Na3Ba3P2Sb in P-62m / r2SCAN+D3(BJ) / mean atomic volume: 30.0 Å³/atom
SnS2 in R-3m, +1.5% uniaxial strain along [1-100] / r2SCAN+D3(BJ) / mean atomic volume: 23.2 Å³/atom
KBaSF in P4/nmm / r2SCAN / mean atomic volume: 25.6 Å³/atom
In2AlGaTe4 in C2 / AM05 / mean atomic volume: 36.4 Å³/atom
Th4N4Br3Cl in I4mm / PBEsol / mean atomic volume: 20.1 Å³/atom
CsCdHgGaSe4 in C2 / PBEsol / mean atomic volume: 30.4 Å³/atom
scheelite-type CaWO4, (001)-plane biaxial strain: +0.75% / PET-MAD-S 1.6 (machine-learned potential) / mean atomic volume: 13.1 Å³/atom [experiment: unstrained CaWO4 (I41/a): volume = 13.03 Å³/atom (diffraction)]
2H delafossite AgAlO2, (0001)-plane biaxial strain: +1% / PET-OMAD-S (machine-learned potential) / mean atomic volume: 11.2 Å³/atom [experiment: unstrained AgAlO2 (P63/mmc): volume = 11.09 Å³/atom (diffraction)]
Hg3Zn4S7 in I-4m2 / LDA / mean atomic volume: 20.9 Å³/atom
BaSrPt2Ge6 in Amm2, -1% uniaxial strain along [001] / SOGGA / mean atomic volume: 20.3 Å³/atom
SnWS2Te2 in P3m1 / vdW-DF2 / mean atomic volume: 29.5 Å³/atom
LaAuGa2 in R-3m, (0001)-plane biaxial strain: +1.5% / HSE06 / mean atomic volume: 22.7 Å³/atom
YRuRhAs2 in I-4m2 / vdW-DF2 / mean atomic volume: 19.7 Å³/atom
Ag4SrP2 in R-3m / MS-B86bl / mean atomic volume: 19.9 Å³/atom
CaY2SnC in P4/mmm / r2SCAN / mean atomic volume: 23.8 Å³/atom
Ta2CN in P3m1, (0001)-plane biaxial strain: -1% / r2SCAN / mean atomic volume: 13.3 Å³/atom